Computed values

Ho1 Mn6 Sn6 [P6/mmm]
functional: DFT (r2SCAN)
remark: 4f moments left out; the magnetic order is undecided
total magnetic moment per atom: 0.00 μ_B/atom
lab value: saturation moment per atom 0.2508 μB (10 K, magnetization)

CsCl-type RuSi [Pm-3m], (100) surface
functional: DFT (r2SCAN)
E_surf: 1.89 J/m^2

As2 Mo1 V1 [Pmc2_1]
functional: DFT (r2SCAN)
bulk modulus: 131 GPa

Ga3 Mn5 [Cmmm], u: 6.0, j: 0.3, double counting: fixed, bands: r2scan, kelvin: 600, wavelength: 5000
functional: r2SCAN+DMFT at 600 K with U = 6 eV, J = 0.3 eV and a fixed double counting, paramagnetic, from the conductivity under 0.5 eV
DMFT plasma frequency from the optical conductivity below 0.5 eV: 4.70 eV

tetraindium tritelluride [Pnnm]
functional: r2SCAN+rVV10
theoretical band gap: 0.33 eV
lab value: band gap 0.48 eV (In4Se3 type, orthorhombic, direct)

Cl3 K2 Na1 [P-3m1]
functional: hybrid DFT (HSE06)
theoretical E_g (direct): 6.33 eV
mass per unit volume: 2.01 g/cm³
E_hull (compound itself excluded from the hull): 17 meV per atom

Na2AlSn(PO4)3 [Cc]
functional: PBE0
static relative permittivity: 7.0

palladium disulfide [C2/c]
functional: DFT (r2SCAN)
V/N: 18.4 Å³/atom
lab value: PdS2 (Pbca): volume 18.99 Å³/atom (diffraction)